Compound	Space group	lab value	Theory	Remark	Average volume per atom [Å3/atom]
triclinic CsTiSeS₂	P1̄	-	PET-MAD-S 1.6+D3(BJ) (machine-learned potential)	-	30.4
monoclinic PtPdS₄	C2/m	-	r²SCAN+D3(BJ)	-	18.1
monoclinic Mo₄S₅Se₂Te	Pm	-	rVV10	-	20.3
AlSb	-	volume 28.86 Å³/atom (diffraction)	SOGGA11	-	29.4
orthorhombic BaMgSi	Pnma	BaMgSi (P4/nmm): volume 27.88 Å³/atom (diffraction)	GGA-PBEsol	-	26.7
UPS	P4/nmm	volume 19.34 Å³/atom (diffraction)	PET-OMat-S (machine-learned potential)	-	18.6
monoclinic Mn₂SbVO₆	P2₁/c	-	MACE-MPA-0 (machine-learned potential)	not the ground state	11.5
rhombohedral Ba₂AgO₂F	R3̄m	-	GGA-PBEsol	-	22.0
trigonal ScInCrWO₈	P3m1	-	GGA-PBEsol	-	16.9
rhombohedral Ba₆Sr₈Ni	R3̄	-	GGA-PBEsol	-	51.6
cubic Y₃LuNi₁₆Cd₄	P4̄3m	-	GGA-PBEsol	-	13.8
rhombohedral Nb₃PdS₆	R3̄	-	GGA-PBEsol	-	17.6